## BaFeO3 (Pm-3m), -0.75% biaxial strain in the (001) plane
BEEF-vdW results
net magnetic moment: 0.71 μB/atom
observed: unstrained BaFeO3 (cubic perovskite, Pm-3m): saturation moment per atom = 0.7 μB (powder, in a saturating field, magnetisation)

## Hf1 I6 Rb2 (R-3)
rVV10 results
volume: 41.9 Å³/atom

## ordered Ge0.7Si0.3 (R3m), +2.4% biaxial strain in the (11-20) plane, other dimensions held
HSEsol results
calculated band gap: 0.75 eV

## C2 Hf1 Mo1 (R3m)
DFT-PBEsol results
volume: 11.2 Å³/atom

## Mg2 O3 Zn1 (I4/mmm)
DFT-r2SCAN results
mean lattice thermal conductivity at 300 K: 20.73 W/(m K)
lattice thermal conductivity across the c axis at 300 K: 23.91 W/(m K)
mean lattice thermal conductivity at 300 K with a single isotope of each element: 21.42 W/(m K)

## Ca1 Fe2 Si2 (I4/mmm), -1% uniaxial strain along [100]
PET-OMat-S (machine-learned potential) results
energy relative to the unstrained cell: 0.737 meV/atom
uniaxial stress, positive in tension: -1.463 GPa

## Ca1 Ge1 Rh3 Si1 (P-6m2)
DFT-r2SCAN results
resistivity times mean free path, ρλ (along c): 6.718 10⁻¹⁶ Ω m²

## Ga3 La1 Sc2 (P4/mmm)
DFT-r2SCAN results
lattice constant a: 3.470 Å
lattice constant c: 10.52 Å
density: 5.741 g/cm³
mean distance to the nearest neighbour: 2.958 Å
mean distance from Ga to its 13 nearest neighbours: 3.160 Å

## K1 Se2 Sm1 (R-3m)
DFT-PBEsol results
volume: 29.5 Å³/atom

## Ge1 O8 Zr3 (I-42m), +2.25% shear strain between [001] and [110]
DFT-HSE06 results
calculated smallest direct gap: 5.924 eV

## Al2 Mo3 Nb3 (R32)
DFT-r2SCAN results
formation energy: -0.26 eV/atom

## LiSr2AuO4 (P4/mmm)
DFT-r2SCAN results
lowest optical phonon at the zone centre (negative if imaginary): 102.6 cm⁻¹
mean electronic relative permittivity: 4.054
long-wavelength refractive index (mean over directions): 2.014